DFT results

Compound & Symmetry & Case & Functional & Remark & Result & observed \\
\hline
Cd3HgSe2Te2 & P3m1 & - & HSE06+D3(BJ) & - & computed widest DOS gap near the Fermi level EF 0.646 eV; computed energy separation between the highest filled and lowest empty states 0.646 eV & - \\
Hf3SSe5 & Cm & point defect V_{Hf}^{0} (next to 1 S and 5 Se), 27 atoms per supercell & r2SCAN+D3(BJ) & - & computed widest DOS gap near the Fermi level EF 1.020 eV; computed energy separation between the highest filled and lowest empty states 0.000 eV & - \\
SnGeSi6 & P-42m & neutral Si-on-Ge antisite, 32-atom cell & HSE06@PBE & - & computed widest DOS gap near the Fermi level EF 0.690 eV; computed energy separation between the highest filled and lowest empty states 0.690 eV & - \\
Sc3InAlN5 & Imm2 & - & LAK & - & computed widest DOS gap near the Fermi level EF 1.495 eV; computed energy separation between the highest filled and lowest empty states 1.495 eV & - \\
In5P4As & Cm & - & HSE06@PBE & - & computed widest DOS gap near the Fermi level EF 0.988 eV; computed energy separation between the highest filled and lowest empty states 0.988 eV & - \\
Na3As-type Na3Sb & - & - & DFT-r2SCAN & - & computed widest DOS gap near the Fermi level EF 0.988 eV; computed energy separation between the highest filled and lowest empty states 0.988 eV & band gap = 1.1 eV (α) \\
NaCu7O4 & C2/m & point defect F_{O} (4-fold site), site fraction 1/8 & DFT-PBEsol & doubtful: the moment doesn't fit the electron count, so bands are partly filled on this k-mesh & computed widest DOS gap near the Fermi level EF 0.590 eV; computed energy separation between the highest filled and lowest empty states 0.000 eV & - \\
Cs2PtF6 & Fm-3m & O substituting for F, 16.7% O & WC & - & computed widest DOS gap near the Fermi level EF 1.443 eV; computed energy separation between the highest filled and lowest empty states 0.000 eV & - \\
InGaZnO4 & R3m & point defect Hg_{Ga}, site fraction 1/4 & PBE0 & doubtful & computed widest DOS gap near the Fermi level EF 1.722 eV; net magnetic moment of the simulation cell (spin only) 0.998 μB & undoped InGaZnO4 (R-3m): band gap = 3.5 eV (single crystal) \\
3C-SiC & F-43m & neutral C vacancy, 54-atom cell & DFT-PBE & doubtful: the moment doesn't fit the electron count, so bands are partly filled on this k-mesh & computed widest DOS gap near the Fermi level EF 1.297 eV; computed energy separation between the highest filled and lowest empty states 0.000 eV & undoped SiC (cubic, F-43m): band gap = 2.39 eV (300 K) \\
Pb2SeTe & R-3m & - & HSE06@PBE & - & computed widest DOS gap near the Fermi level EF 0.791 eV; computed energy separation between the highest filled and lowest empty states 0.791 eV & PbSe0.5Te0.5 (alloy, Fm-3m): band gap = 0.3 eV (300 K, optical gap) \\
ScAl3O6 & Cm & - & SCAN & - & computed widest DOS gap near the Fermi level EF 4.881 eV; computed energy separation between the highest filled and lowest empty states 4.881 eV & - \\
2H-WSe2 & P63/mmc & point defect As_{Se}, -0.5% biaxial strain in the (0001) plane, 1/16 doping & DFT-HSE06 & - & computed widest DOS gap near the Fermi level EF 0.951 eV; computed energy separation between the highest filled and lowest empty states 0.000 eV & undoped WSe2 (layer-type, P63/mmc): band gap = 1.2 eV \\
GaAl3O6 & Cm & - & PBE0@PBE & - & computed widest DOS gap near the Fermi level EF 6.466 eV; computed energy separation between the highest filled and lowest empty states 6.466 eV & GaAl3O6 (alloy, R-3c): band gap = 7.88 eV (film, XPS energy-loss onset) \\
α-BeCl2 & Ibam & Se substituting for Cl, 25% Se & DFT (LDA) & - & computed widest DOS gap near the Fermi level EF 4.072 eV; computed energy separation between the highest filled and lowest empty states 0.455 eV & - \\
SnSi7 & Amm2 & neutral Si-on-Sn antisite, 32-atom cell & DFT (LDA) & - & computed widest DOS gap near the Fermi level EF 0.321 eV; computed energy separation between the highest filled and lowest empty states 0.321 eV & - \\